Simulation summary

compound  space group  case  theory  remark  result  observed
ordered MoS1.25Se0.75  Pm, monoclinic  Pm ordered phase, 55% dissimilar pairs  HSE06  -  computed minimum direct energy gap 1.737 eV  -
Sn2Ge5Si5  P3m1, trigonal  -  GFN1-xTB (tight binding)  -  volume per atom 24.7 A^3/atom  -
TiRuO4  P2_1/c, monoclinic  under 10 GPa pressure  rSCAN  -  magnetization M 0.33 Bohr magnetons per atom  -
VMoSi  P-62m, hexagonal  under 3 GPa pressure  BLYP  -  electronic density of states near the Fermi level (within about 0.2 eV) 0.503 states/eV per atom  -
PtPdSi2  Pmn21  +1% biaxial strain in the (010) plane  PET-OMAD-S (machine-learned potential)  -  volume per atom 14.8 A^3/atom  -
tungsten(IV) sulfide  -  atomically thin sheet, in-plane εxx = εyy = +1.6%  GFN1-xTB (tight binding)  -  computed band-gap energy 1.78 eV  -
CuZn3Sn2  Pmm2  +1% biaxial strain in the (100) plane  PBEsol  -  unit-cell parameter a 2.886 Å; b-axis length 6.318 Å; c 6.219 Å; ρ_calc 7.280 g/cm^3; mean NN distance 2.590 Å; shortest Cu nearest-neighbour distance 2.439 Å  -
SrHgPBr  Pmm2, orthorhombic  -1% uniaxial deformation along [010]  HSE06@PBE  -  computed minimum direct energy gap 1.576 eV  -
PbCdTe2  P-6m2, hexagonal  under 3 GPa pressure  rev-vdW-DF2  -  electronic density of states near the Fermi level (within about 0.2 eV) 0.468 states/eV per atom  -
Al3PAs2  P3m1, trigonal  -  PET-OMAD-S (machine-learned potential)  without LO-TO splitting  highest-frequency Γ mode without LO–TO splitting 445 cm^-1  -
PdCo2Ni  P21/m  +2% biaxial strain in the (100) plane, other dimensions held  PBEsol  -  mean NN distance 2.465 Å; shortest Ni nearest-neighbour distance 2.511 Å; maximum distance from Ni to its first-shell neighbors 2.719 Å  -
zinc-blende carborundum  -  -  PW91  -  volume per atom 10.5 A^3/atom  volume 10.35 Å³/atom (diffraction)
Co7AuIn4  P2/m  -  LDA  -  computed band-gap energy 0.00 eV  -
Pb3PdVO6  R-3c, rhombohedral  -  PBE+U  -  unit-cell parameter a 10.13 Å; c 11.09 Å  -
FeCoPdNi  Pmmm, orthorhombic  +3% uniaxial deformation along [010]  EAM (force field)  -  volume per atom 12.4 A^3/atom  -
diamond cubic elemental silicon  -  -  PBE  -  volume per atom 20.8 A^3/atom  volume 20.02 Å³/atom (298 K, diffraction)
ordered In0.125Ga0.875P0.625As0.375  Cm, monoclinic  -  vdW-DF-C09  -  electron effective mass m* 0.06 m_0  -
hexagonal gallium monophosphide  -  -  PBEsol  -  ρ_calc 4.167 g/cm^3; mean NN distance 2.351 Å; unit-cell parameter a 3.831 Å; c 6.314 Å; average P-site bond length (4 nearest neighbors) 2.353 Å  GaP (P63mc): a = 3.842, c = 6.335 Å (nanostructure, synchrotron X-ray diffraction); GaP (cubic -43m, F-43m): density 4130 kg/m³
W6AlSiC4  P-6m2, hexagonal  at the lattice parameters of Ti6AlSiC4  PBEsol  -  electronic density of states near the Fermi level (within about 0.4 eV) 0.619 states/eV per atom  -
zinc-blende magnesium telluride  -  -  PBE  -  computed minimum direct energy gap 2.333 eV  band gap 3.5 eV (quoted in the Experimental column of Table 1)
Sc5In2N7  C2/m  -  MACE-MPA-0 (machine-learned potential)  without LO-TO splitting  highest-frequency Γ mode without LO–TO splitting 602 cm^-1  -
ordered Mg0.5Hg0.5S  R3m, rhombohedral  -  LDA  -  unit-cell parameter a 4.063 Å; c 19.58 Å; ρ_calc 5.144 g/cm^3; mean NN distance 2.452 Å; shortest S nearest-neighbour distance 2.426 Å; maximum distance from S to its first-shell neighbors 2.523 Å  -
CeNi4Si  Cmmm  +0.75% biaxial strain in the (001) plane  SevenNet-l3i5 (machine-learned potential)  -  E_strain 1.034 meV/atom; average in-plane stress (tensile positive) 1.592 GPa  -
RuZrTiN3  P3m1  on the lattice of HfZrTiN3  PBEsol  -  electronic density of states near the Fermi level (within about 0.2 eV) 0.488 states/eV per atom  -
Hf3SiO8  P2/m, monoclinic  -  B3LYP  -  computed minimum direct energy gap 4.897 eV  -
SrCdBiF  P4/nmm, tetragonal  -  LDA  -  electron effective mass m* 0.09 m_0  -
cubic PbTiO3  Pm-3m  at 2.5 GPa  PBE  -  computed minimum direct energy gap 1.633 eV  -
TaNiIn2  I4/mmm  -  PBEsol  -  volume per atom 17.4 A^3/atom  -
ferroelectric orthorhombic zirconium oxide  -  under biaxial strain of -1% in the (001) plane  rigid-ion Morse (force field)  -  E_strain 4.517 meV/atom; average in-plane stress (tensile positive) -6.437 GPa  -
Ag2CuIn  P3m1, trigonal  -  PBE  -  enthalpy of formation 0.10 eV atom⁻¹  -
ordered W0.5Mo0.5S1.5Se0.5  P3m1, trigonal  under biaxial strain of +3% in the (0001) plane  PBE+D3(BJ)  without LO-TO splitting  highest-frequency Γ mode without LO–TO splitting 430 cm^-1  -
Lu2ZnS4  Fd-3m, cubic  -  MACE-MPA-0 (machine-learned potential)  -  enthalpy of formation -1.70 eV atom⁻¹  -